First-principles data

r2SCAN+rVV10 predicts that CsSbAs (space group I-4) has an energy of formation of -0.44 eV/atom.

DFT-r2SCAN gives Pd2MnScSb2 (space group P-4m2) an energy of formation of -0.78 eV/atom.

DFT-r2SCAN predicts that Ti4TaN5 (space group P63/mmc) has an energy of formation of -1.81 eV/atom.

DFT-r2SCAN predicts that Al6CuGe2 (space group P-62m) has an energy of formation of 0.06 eV/atom.

DFT-r2SCAN predicts that W2SnMg4O12 (space group R-3) has an energy of formation of -2.56 eV/atom.

HSE06+D3 gives W15Te6Se14S10 (space group P-6) an energy of formation of -0.59 eV/atom.

DFT-r2SCAN gives AlAg2BO4 (space group I-4) an energy of formation of -1.86 eV/atom.

DFT-r2SCAN gives Ti4NbC3N2 (space group I4/mmm) an energy of formation of -1.31 eV/atom.

r2SCAN+U predicts that MgTaV2O6 (space group P1) has an energy of formation of -2.82 eV/atom.

DFT-r2SCAN gives PdFeSi (space group P-62m) an energy of formation of -0.35 eV/atom.

DFT-r2SCAN gives KCs3O (space group P63/mmc) an energy of formation of -0.58 eV/atom.

SCAN gives Ir2LaBaSi6 (space group P4mm) an energy of formation of -0.76 eV/atom.

r2SCAN+D4 predicts that ZrSc (space group R-3m) has an energy of formation of 0.06 eV/atom.

r2SCAN+rVV10 gives Mo2SiS6 (space group P-3m1) an energy of formation of -0.87 eV/atom.

DFT-PBEsol predicts that CrB-type calcium monosilicide has an energy of formation of -0.59 eV/atom. When it is measured, the formation enthalpy is -99.21 kJ/mol (powder, 298 K, Knudsen effusion mass spectrometry and microbalance).

r2SCAN+U predicts that VFeO3 (space group R32) has an energy of formation of -2.09 eV/atom.